A (010)-oriented surface of C₃Ta₂Zr (Pmmn, orthorhombic) (film thickness 6.8 Å) was studied in MACE-MPA-0 (machine-learned potential), where its specific surface energy equals 1.99 J/m².

Within HSEsol, a freestanding sheet of PtS₂ (P3̄m1, trigonal) (1 ML) is found to have a calculated bandgap of 2.71 eV. Measurements on PtS2 (1T layered, P-3m1) find a band gap of 1.03 eV (few layers, film, 3.8 nm, 77 K, STS).

Within PBEsol, CoFeNi₂ (Pmmm, orthorhombic) is found to have a lattice constant a of 2.439 Å, a unit cell dimension b of 3.555 Å, a c of 4.889 Å, a density of 9.097 g/cm^3, an average nearest-neighbor distance of 2.422 Å and a shortest nearest-neighbor distance of 2.405 Å.

A neutral Se antisite on the W site (SeW) (site 4 of 4) in Se₅Te₃W₄ (P3m1, trigonal) (36 atoms per supercell, pure elements as reference) was studied in PET-OMAD-S+D3(BJ) (machine-learned potential), where its E_form equals 3.26 eV.